Relaxed structures from a DFT study of W on Ge's site in GeO2 (P42/mnm)

They can include metastable forms, forms that only their symmetry keeps from distorting, and reference structures, such as a clean host or a free molecule. Many lattices were held, and may come from another functional.

A supercell with the defect (23 Ge, 48 O and 1 W atoms, charge +2), relaxed in r2SCAN:
72
Lattice="-8.8416 0 0 0 -8.8416 0 -4.4208 -4.4208 8.6625" pbc="T T T"
O -7.479 -7.479 0
O -3.062 -7.487 0
O -5.767 -5.767 0
O -1.354 -5.779 0
Ge -4.42 -4.421 0
Ge 0 -4.421 0
O -7.487 -3.062 0
O -3.075 -3.075 0
O -5.78 -1.354 0
O -1.362 -1.363 0
W -8.84 -0.001 0
Ge -4.421 0 0
O -5.288 -7.982 1.439
O -0.868 -7.974 1.448
Ge -2.263 -6.579 1.449
O -7.982 -5.289 1.439
O -3.576 -5.266 1.442
O -5.265 -3.576 1.442
O -0.859 -3.553 1.439
O -7.973 -0.868 1.448
O -3.552 -0.859 1.439
Ge -6.596 -6.597 1.464
Ge -6.578 -2.263 1.45
Ge -2.245 -2.245 1.464
O -10.181 -10.182 2.87
O -5.775 -10.193 2.882
Ge -4.42 -8.842 2.889
O -7.501 -7.502 2.87
O -3.066 -7.49 2.881
O -10.193 -5.775 2.881
O -5.768 -5.768 2.901
Ge -8.842 -4.421 2.889
Ge -4.421 -4.421 2.885
O -7.49 -3.066 2.882
O -3.073 -3.073 2.901
Ge -8.841 -8.841 2.962
O -7.978 -9.705 4.349
O -3.557 -9.701 4.331
O -9.706 -7.978 4.349
O -5.281 -7.978 4.331
Ge -6.631 -6.631 4.331
Ge -2.211 -6.631 4.331
O -7.982 -5.284 4.331
O -3.557 -5.284 4.314
O -9.705 -3.561 4.331
O -5.285 -3.557 4.313
Ge -6.631 -2.21 4.331
Ge -2.21 -2.21 4.331
Ge -4.422 -4.42 5.701
O -10.189 -10.189 5.762
O -5.772 -10.196 5.78
Ge -8.841 -8.842 5.777
Ge -4.421 -8.841 5.774
O -7.494 -7.494 5.762
O -3.069 -7.487 5.782
O -10.196 -5.773 5.782
O -5.762 -5.76 5.792
Ge -8.842 -4.421 5.774
O -7.487 -3.069 5.78
O -3.081 -3.08 5.792
O -9.71 -12.403 7.224
O -5.289 -12.394 7.215
Ge -11.018 -11.017 7.199
Ge -6.683 -11 7.212
O -12.403 -9.709 7.224
O -7.996 -9.687 7.22
O -9.686 -7.997 7.22
O -5.28 -7.973 7.224
Ge -10.999 -6.684 7.213
Ge -6.666 -6.666 7.199
O -12.395 -5.288 7.214
O -7.974 -5.28 7.224

A supercell with the defect (63 Ge, 128 O and 1 W atoms, charge +2), relaxed in r2SCAN:
192
Lattice="-8.8416 -8.8416 0 8.8416 -8.8416 0 0 -8.8416 11.55" pbc="T T T"
O -1.351 -14.626 0
Ge 0.005 -13.254 0
O -3.074 -11.915 0
O 1.359 -11.92 0
O -5.785 -10.193 0
O -1.356 -10.197 0
O 3.078 -10.201 0
Ge -4.413 -8.837 0
Ge 0 -8.842 0
Ge 4.413 -8.846 0
O -7.481 -7.481 0
O -3.078 -7.482 0
O 1.356 -7.486 0
O 5.785 -7.491 0
O -5.771 -5.77 0
O -1.359 -5.764 0
O 3.074 -5.768 0
Ge -4.421 -4.421 0
Ge -0.004 -4.429 0
Ge 4.421 -4.421 0
O -3.071 -3.071 0
O 1.351 -3.057 0
O -1.361 -1.36 0
W -0.001 0 0
O -3.576 -14.108 1.446
O 0.857 -14.143 1.439
O -5.266 -12.417 1.446
O -0.86 -12.415 1.442
O 3.566 -12.407 1.446
Ge -2.211 -11.052 1.442
Ge 2.211 -11.052 1.443
O -7.975 -9.709 1.45
O -3.574 -9.701 1.442
O 0.861 -9.703 1.437
O 5.302 -9.699 1.439
O -5.301 -7.985 1.439
O -0.861 -7.981 1.437
O 3.574 -7.982 1.442
Ge -2.211 -6.631 1.443
Ge 2.211 -6.631 1.442
O -3.566 -5.276 1.446
O 0.86 -5.268 1.443
O -0.857 -3.54 1.439
O -0.867 -16.816 1.451
Ge -2.267 -15.417 1.452
Ge 2.247 -15.436 1.469
Ge -6.575 -11.108 1.452
Ge 6.595 -11.089 1.469
O -3.061 -16.333 2.884
O 1.336 -16.347 2.875
O -1.351 -14.622 2.884
O 3.067 -14.616 2.908
Ge -4.421 -13.262 2.907
Ge 0.002 -13.261 2.89
Ge 4.421 -13.263 2.893
O -7.491 -11.903 2.884
O -3.073 -11.915 2.883
O 1.356 -11.919 2.882
O 5.775 -11.909 2.908
O -5.78 -10.192 2.884
O -1.354 -10.196 2.88
O 3.078 -10.198 2.882
O 7.506 -10.178 2.875
Ge -4.42 -8.839 2.89
Ge 0 -8.842 2.872
Ge 4.42 -8.844 2.89
O -3.078 -7.485 2.882
O 1.354 -7.488 2.88
O -1.356 -5.764 2.882
O 3.073 -5.768 2.883
Ge -0.002 -4.422 2.89
Ge 0 -17.683 2.981
O 3.55 -16.829 4.329
Ge -2.218 -15.465 4.342
O -3.562 -14.121 4.336
O 0.854 -14.134 4.329
O 5.279 -14.121 4.329
O -5.28 -12.403 4.336
O -0.859 -12.408 4.329
O 3.563 -12.404 4.329
O 7.988 -12.391 4.329
Ge -6.624 -11.059 4.342
Ge -2.212 -11.054 4.323
Ge 2.213 -11.054 4.326
O -3.566 -9.701 4.329
O 0.862 -9.703 4.311
O 5.292 -9.696 4.329
O -0.861 -7.98 4.311
O 3.566 -7.982 4.329
Ge -2.213 -6.629 4.326
Ge 2.212 -6.63 4.323
O 0.859 -5.276 4.329
O 0.864 -18.547 4.364
O -0.864 -16.819 4.364
Ge 2.204 -15.479 4.351
Ge 6.637 -11.046 4.351
Ge 0 -8.842 5.733
O -1.348 -19.031 5.788
Ge 0 -17.683 5.817
O -3.072 -16.33 5.781
O 1.348 -16.335 5.788
O -5.773 -14.615 5.77
O -1.353 -14.611 5.781
O 3.068 -14.615 5.78
Ge -4.421 -13.262 5.782
Ge 0 -13.262 5.775
Ge 4.421 -13.262 5.768
O -7.488 -11.914 5.781
O -3.068 -11.91 5.77
O 1.353 -11.914 5.769
O 5.773 -11.91 5.78
O -5.77 -10.195 5.781
O -1.348 -10.19 5.762
O 3.072 -10.195 5.769
Ge -4.421 -8.842 5.775
Ge 4.421 -8.842 5.775
O -3.072 -7.489 5.769
O 1.348 -7.494 5.762
O -1.353 -5.77 5.769
Ge 0 -4.421 5.775
O -0.859 -21.249 7.221
Ge -2.212 -19.895 7.227
Ge 2.213 -19.896 7.224
O -3.566 -18.543 7.221
O 0.861 -18.545 7.239
O -5.292 -16.829 7.221
O -0.862 -16.821 7.239
O 3.566 -16.824 7.221
Ge -6.637 -15.479 7.199
Ge -2.213 -15.47 7.224
Ge 2.212 -15.471 7.227
Ge 6.624 -15.466 7.208
O -7.988 -14.134 7.221
O -3.563 -14.121 7.221
O 0.859 -14.117 7.221
O 5.28 -14.122 7.214
O -5.279 -12.404 7.221
O -0.854 -12.391 7.221
O 3.562 -12.403 7.214
Ge 2.218 -11.059 7.208
Ge -2.204 -11.046 7.199
O -3.549 -9.696 7.221
O 0.864 -9.706 7.186
O -0.864 -7.978 7.186
O -5.775 -14.616 8.642
Ge 4.421 -13.262 8.643
O -3.067 -11.909 8.642
Ge 0 -8.842 8.569
Ge 0.002 -22.103 8.66
O -3.073 -20.756 8.667
O 1.356 -20.761 8.668
O -1.354 -19.037 8.67
O 3.078 -19.039 8.668
Ge -4.42 -17.681 8.66
Ge 0 -17.683 8.678
Ge 4.42 -17.686 8.66
O -7.505 -16.347 8.675
O -3.078 -16.327 8.668
O 1.354 -16.329 8.67
O 5.78 -16.333 8.666
O -1.356 -14.605 8.668
O 3.073 -14.61 8.667
O 7.491 -14.622 8.666
Ge -4.421 -13.262 8.657
Ge -0.002 -13.263 8.66
O 1.351 -11.903 8.666
O -1.336 -10.178 8.675
O 3.061 -10.192 8.666
O 0.857 -22.985 10.111
O -0.86 -21.257 10.107
O 3.566 -21.249 10.104
Ge -2.21 -19.894 10.108
Ge 2.211 -19.894 10.107
O -3.574 -18.543 10.108
O 0.861 -18.544 10.113
O 5.302 -18.54 10.111
O -5.302 -16.826 10.111
O -0.861 -16.822 10.113
O 3.574 -16.824 10.108
O 7.975 -16.816 10.1
Ge -2.211 -15.472 10.107
Ge 2.211 -15.473 10.108
Ge -6.595 -15.436 10.081
Ge 6.575 -15.417 10.098
O -3.566 -14.118 10.104
O 0.86 -14.11 10.108
O 5.266 -14.108 10.104
O -0.857 -12.382 10.111
O 3.575 -12.417 10.104
Ge -2.247 -11.089 10.08
Ge 2.266 -11.108 10.098
O 0.867 -9.708 10.1

A supercell with the defect (23 Ge, 48 O and 1 W atoms, charge +2), relaxed in HSE06:
72
Lattice="-8.834 0 0 0 -8.834 0 -4.417 -4.417 8.6365" pbc="T T T"
O -7.475 -7.476 0
O -3.06 -7.477 0
O -5.765 -5.765 0
O -1.357 -5.774 0
Ge -4.417 -4.417 0
Ge 0 -4.417 0
O -7.477 -3.06 0
O -3.069 -3.069 0
O -5.774 -1.357 0
O -1.358 -1.359 0
Ge -4.417 0 0
W 0.001 -0.001 0
O -5.283 -7.977 1.435
O -0.866 -7.968 1.438
Ge -2.263 -6.571 1.445
O -7.977 -5.284 1.435
O -3.575 -5.259 1.438
O -5.259 -3.575 1.438
O -0.857 -3.551 1.435
Ge -6.57 -2.264 1.446
O -7.967 -0.867 1.439
O -3.55 -0.857 1.435
Ge -6.592 -6.592 1.46
Ge -2.242 -2.242 1.46
O -10.173 -10.173 2.861
O -5.771 -10.187 2.873
Ge -4.417 -8.834 2.88
O -7.494 -7.495 2.861
O -3.063 -7.481 2.872
O -10.187 -5.771 2.872
O -5.765 -5.765 2.892
Ge -8.834 -4.417 2.88
Ge -4.417 -4.417 2.878
O -7.481 -3.063 2.873
O -3.069 -3.069 2.892
Ge -8.834 -8.834 2.953
O -7.973 -9.695 4.335
O -3.556 -9.693 4.318
O -9.696 -7.972 4.335
O -5.276 -7.973 4.318
Ge -6.626 -6.626 4.318
Ge -2.209 -6.625 4.318
O -7.975 -5.278 4.318
O -3.556 -5.278 4.301
O -9.695 -3.558 4.318
O -5.279 -3.555 4.301
Ge -6.626 -2.208 4.318
Ge -2.209 -2.209 4.318
O -10.182 -10.182 5.745
O -7.486 -7.486 5.745
Ge -4.418 -4.416 5.683
O -5.77 -10.188 5.763
Ge -8.834 -8.834 5.759
Ge -4.417 -8.834 5.757
O -3.064 -7.48 5.764
O -10.188 -5.77 5.764
O -5.757 -5.756 5.775
Ge -8.834 -4.417 5.757
O -7.48 -3.064 5.763
O -3.078 -3.077 5.775
O -9.701 -12.394 7.202
O -5.284 -12.384 7.198
Ge -11.009 -11.009 7.176
Ge -6.68 -10.988 7.191
O -12.394 -9.7 7.202
O -7.991 -9.676 7.198
O -9.676 -7.992 7.199
O -5.274 -7.967 7.202
Ge -10.987 -6.681 7.191
Ge -6.659 -6.659 7.176
O -12.385 -5.283 7.197
O -7.968 -5.274 7.202

A supercell with the defect (23 Ge, 48 O and 1 W atoms, charge +2), relaxed in PBEsol:
72
Lattice="-8.8986 0 0 0 -8.8986 0 -4.4493 -4.4493 8.7285" pbc="T T T"
O -7.53 -7.53 0
O -3.082 -7.533 0
O -5.806 -5.806 0
O -1.366 -5.816 0
Ge -4.449 -4.449 0
Ge 0 -4.449 0
O -7.533 -3.082 0
O -3.093 -3.093 0
O -5.816 -1.366 0
O -1.368 -1.368 0
Ge -4.449 0 0
W 0 0 0
O -5.322 -8.036 1.45
O -8.037 -5.324 1.45
O -0.862 -3.576 1.45
O -3.575 -0.862 1.45
O -0.872 -8.027 1.45
Ge -6.641 -6.641 1.473
Ge -2.277 -6.621 1.46
O -3.601 -5.298 1.454
O -5.298 -3.601 1.454
Ge -6.622 -2.277 1.461
Ge -2.257 -2.258 1.473
O -8.026 -0.872 1.451
O -5.814 -10.26 2.904
O -10.247 -10.249 2.89
Ge -4.449 -8.899 2.91
O -7.548 -7.55 2.89
O -3.084 -7.537 2.903
O -10.26 -5.814 2.903
O -5.808 -5.808 2.922
Ge -8.899 -4.45 2.91
Ge -4.449 -4.449 2.908
O -7.537 -3.084 2.904
O -3.091 -3.09 2.922
Ge -8.898 -8.899 2.982
O -3.581 -5.317 4.346
O -5.317 -3.581 4.346
O -8.031 -9.767 4.383
O -3.581 -9.762 4.364
O -9.767 -8.031 4.382
O -5.313 -8.03 4.364
Ge -6.674 -6.674 4.364
Ge -2.225 -6.674 4.364
O -8.035 -5.318 4.364
O -9.767 -3.586 4.364
Ge -6.674 -2.225 4.364
Ge -2.225 -2.225 4.364
Ge -4.45 -4.449 5.746
O -10.257 -10.258 5.806
O -5.811 -10.264 5.824
Ge -8.899 -8.899 5.821
Ge -4.449 -8.898 5.818
O -7.54 -7.54 5.806
O -3.088 -7.534 5.826
O -10.264 -5.811 5.826
O -5.8 -5.798 5.838
Ge -8.899 -4.449 5.818
O -7.533 -3.088 5.824
O -3.101 -3.099 5.838
O -9.773 -12.486 7.279
O -5.322 -12.476 7.278
Ge -11.091 -11.09 7.256
Ge -6.726 -11.071 7.268
O -12.486 -9.772 7.279
O -8.05 -9.747 7.275
O -9.747 -8.05 7.275
O -5.311 -8.024 7.279
Ge -11.071 -6.726 7.269
Ge -6.707 -6.707 7.256
O -12.476 -5.321 7.278
O -8.026 -5.312 7.279
